Simulation summary

Q: What does HSE06 give for Ba2FeVO6 [Pmm2, orthorhombic]?
A: The theoretical bandgap energy is 0.00 eV.

Task: estimate the r2SCAN result for ordered Mg0.25Cd0.5Hg0.25S [Cm, monoclinic].
Answer: average electron effective mass 0.17 m₀

Q: What does PBE give for Ag5Ti2F13 [C2/m, monoclinic] (biaxial ε_∥ = +1%, (001) plane) (remark: doubtful)?
A: The hole effective mass (harmonic mean over directions) is 4.800 m₀.

Q: What does SevenNet-0 (machine-learned potential) give for TiFeCoNi [P4mm, tetragonal]?
A: The enthalpy of formation is -0.21 eV per atom.

Task: estimate the optB88-vdW result for B2 VRu [Pm-3m, cubic].
Answer: atomic volume 13.5 Å³ per atom
As measured, VRu (Pm-3m) has a volume of 13.50 Å³/atom (diffraction).

Q: What does rev-vdW-DF2 give for Li4Au2AgAl [R-3m, rhombohedral]?
A: The electronic density of states near the Fermi level (within about 0.2 eV) is 0.317 states/eV per atom.

Q: What does PBEsol give for lead metasilicate [Pm-3m, cubic] ([001], [110] shear strain component = +6.75%)?
A: The theoretical smallest direct gap is 2.987 eV.

Task: estimate the PBE result for TiMoSe2 [P-3m1, trigonal].
Answer: enthalpy of formation -0.52 eV per atom

Task: estimate the r2SCAN+D3(BJ) result for Be2AsI [P3m1, trigonal].
Answer: hole effective mass (harmonic mean over directions) 0.423 m₀, Voigt–Reuss–Hill shear modulus 21.51 GPa, Young's modulus (Voigt–Reuss–Hill average) 53.74 GPa, elastic constant C11 131.9 GPa and elastic constant C12 40.77 GPa

Q: What does PBEsol give for Co3Ni5Si3Ge [Pm]?
A: The electronic density of states near the Fermi level (within about 0.4 eV) is 0.628 states/eV per atom.

Task: estimate the PBE result for CuAu-ordered GaAlAs2 [P-4m2].
Answer: a 4.063 angstrom, unit-cell parameter c 5.734 angstrom, density ρ 4.325 g/cm^3 and average nearest-neighbor distance 2.484 angstrom

Task: estimate the PBE result for HfTa2C3 [I4/mmm, tetragonal].
Answer: elastic constant C33 657.3 GPa, elastic constant C44 183.9 GPa, Drude ħω_p (rms average over x, y and z) 6.691 eV, intraband plasma frequency ω_p (E ∥ ab) 6.554 eV, ħω_p,c 6.957 eV and orientation-averaged ρλ product 9.269 10⁻¹⁶ Ω m²

Task: estimate the PBEsol result for Pd2Ge [P63/mmc] (at 7.5 GPa).
Answer: relative volume change -3.740 %

Task: estimate the PBE result for ordered Hf0.25Zr0.25Ti0.5O2 [Cmm2, orthorhombic] (remark: without LO-TO splitting).
Answer: highest Γ-point phonon frequency 769 cm^-1

Q: What does LAK give for Pb3ZrHf2O9 [Cmmm, orthorhombic] (remark: doubtful: it includes the strain energy of another functional's geometry)?
A: The enthalpy of formation is -2.88 eV per atom.

Q: What does PET-OMat-S (machine-learned potential) give for RuFe [Pm-3m, cubic]?
A: The atomic volume is 13.0 Å³ per atom.